Simulation summary

PET-OMAD-S (machine-learned potential) run on Pd8Zn3P2 (palladium zinc phosphide) (space group Cmmm) (remark: doubtful: it relaxed to a cell whose proportions differ from the given one's by over 8%; without LO-TO splitting) finished: maximum zone-center phonon frequency (no LO-TO splitting) = 325 cm^-1
PET-OMat-S (machine-learned potential) run on ZrNiSi (space group I4/mmm) (remark: without LO-TO splitting) finished: maximum zone-center phonon frequency (no LO-TO splitting) = 375 cm^-1
PET-MAD-S 1.6 (machine-learned potential) run on Sc4SnC2Se (space group P-6m2) (remark: without LO-TO splitting) finished: maximum zone-center phonon frequency (no LO-TO splitting) = 548 cm^-1
AM05 run on intermetallic MgAuZn2 (space group I-4m2) (remark: without LO-TO splitting) finished: maximum zone-center phonon frequency (no LO-TO splitting) = 307 cm^-1
PET-OMAD-S (machine-learned potential) run on RbIrTe2 (rubidium iridium telluride) (space group R-3m) (remark: without LO-TO splitting) finished: maximum zone-center phonon frequency (no LO-TO splitting) = 173 cm^-1
PBEsol run on AgCuF3 (silver copper fluoride) (space group Pnma) (remark: without LO-TO splitting) finished: maximum zone-center phonon frequency (no LO-TO splitting) = 419 cm^-1
PET-OMat-S (machine-learned potential) run on intermetallic Au3Ag4In2 (space group C2/m) (remark: without LO-TO splitting) finished: maximum zone-center phonon frequency (no LO-TO splitting) = 130 cm^-1
MACE-MPA-0 (machine-learned potential) run on Ca6Pd2Ge (calcium palladium germanide) (space group P-62m) (remark: without LO-TO splitting) finished: maximum zone-center phonon frequency (no LO-TO splitting) = 209 cm^-1
EAM (force field) run on Mg4Pt2PdAg (space group R-3m) (remark: without LO-TO splitting) finished: maximum zone-center phonon frequency (no LO-TO splitting) = 297 cm^-1
PET-MAD-S 1.6 (machine-learned potential) run on Hf6VAs2 (hafnium vanadium arsenide) (space group P-62m) (remark: without LO-TO splitting) finished: maximum zone-center phonon frequency (no LO-TO splitting) = 303 cm^-1
PBEsol run on Nb5Ir4Pd (space group P4/mmm) (remark: without LO-TO splitting) finished: maximum zone-center phonon frequency (no LO-TO splitting) = 233 cm^-1
PBEsol run on intermetallic TaNiAl2 (space group P4/mmm) (remark: without LO-TO splitting) finished: maximum zone-center phonon frequency (no LO-TO splitting) = 355 cm^-1
PET-MAD-S 1.6 (machine-learned potential) run on Ta3Ge2 (space group P4/mbm) (remark: without LO-TO splitting) finished: maximum zone-center phonon frequency (no LO-TO splitting) = 275 cm^-1
MACE-MPA-0 (machine-learned potential) run on TiNb2Ge6 (space group C222) (remark: without LO-TO splitting) finished: maximum zone-center phonon frequency (no LO-TO splitting) = 270 cm^-1
Stillinger-Weber (force field) run on CdHg4Te5 (cadmium mercury telluride) (space group Imm2) (remark: without LO-TO splitting) finished: maximum zone-center phonon frequency (no LO-TO splitting) = 192 cm^-1 [measured: Hg0.8Cd0.2Te (alloy, F-43m): highest zone-centre phonon = 154.2 cm⁻¹ (film, 30 K, far-infrared reflectivity)]
PET-OMAD-S (machine-learned potential) run on intermetallic NbPd3Zn2 (space group P4/mmm) (remark: without LO-TO splitting) finished: maximum zone-center phonon frequency (no LO-TO splitting) = 208 cm^-1
PBEsol run on Li2HgHF6 (space group C2/m) (remark: without LO-TO splitting) finished: maximum zone-center phonon frequency (no LO-TO splitting) = 1614 cm^-1
PBEsol run on TiVMo2N4 (titanium vanadium molybdenum nitride) (space group P-6m2) (remark: without LO-TO splitting) finished: maximum zone-center phonon frequency (no LO-TO splitting) = 659 cm^-1
r2SCAN run on intermetallic Ru4FeIr4 (space group I4/mmm) (remark: doubtful; without LO-TO splitting) finished: maximum zone-center phonon frequency (no LO-TO splitting) = 225 cm^-1
CHGNet 0.3.0 (machine-learned potential) run on Ta2VO6 (tantalum vanadium oxide) (space group C2/m) (remark: without LO-TO splitting) finished: maximum zone-center phonon frequency (no LO-TO splitting) = 790 cm^-1
MACE-MPA-0 (machine-learned potential) run on intermetallic Ti6Co5Cu (space group Immm) (remark: without LO-TO splitting) finished: maximum zone-center phonon frequency (no LO-TO splitting) = 290 cm^-1
PBEsol run on CoPtGe4 (cobalt platinum germanide) (space group R-3m) (remark: without LO-TO splitting) finished: maximum zone-center phonon frequency (no LO-TO splitting) = 255 cm^-1
PBEsol run on Sn2GeSe3 (space group P3m1) (remark: without LO-TO splitting) finished: maximum zone-center phonon frequency (no LO-TO splitting) = 171 cm^-1
PET-MAD-S 1.6 (machine-learned potential) run on intermetallic Sr2Pd2In3 (space group C2/m) (remark: without LO-TO splitting) finished: maximum zone-center phonon frequency (no LO-TO splitting) = 164 cm^-1
Stillinger-Weber (force field) run on CdZn4Se2Te3 (space group R3m) (remark: without LO-TO splitting) finished: maximum zone-center phonon frequency (no LO-TO splitting) = 312 cm^-1
PBEsol run on intermetallic Ru2PtAg (space group R3m) (remark: without LO-TO splitting) finished: maximum zone-center phonon frequency (no LO-TO splitting) = 278 cm^-1
MACE-MPA-0+D3(BJ) (machine-learned potential) run on Sr2PbSnO6 (space group P21/c) (remark: without LO-TO splitting) finished: maximum zone-center phonon frequency (no LO-TO splitting) = 655 cm^-1
PET-MAD-S 1.6+D3(BJ) (machine-learned potential) run on ScSeCl (space group Pmmn) (remark: without LO-TO splitting) finished: maximum zone-center phonon frequency (no LO-TO splitting) = 323 cm^-1
BEEF-vdW run on intermetallic Ti3Ru (space group Fm-3m) (remark: without LO-TO splitting) finished: maximum zone-center phonon frequency (no LO-TO splitting) = 254 cm^-1
PET-MAD-S 1.6 (machine-learned potential) run on HfTaNb2C4 (hafnium tantalum niobium carbide) (space group R3m) (remark: without LO-TO splitting) finished: maximum zone-center phonon frequency (no LO-TO splitting) = 647 cm^-1
PBEsol run on BaSr2CrF8 (space group P-1) (remark: without LO-TO splitting) finished: maximum zone-center phonon frequency (no LO-TO splitting) = 486 cm^-1
rVV10 run on Sb3AsS6 (space group P21/m) (remark: without LO-TO splitting) finished: maximum zone-center phonon frequency (no LO-TO splitting) = 324 cm^-1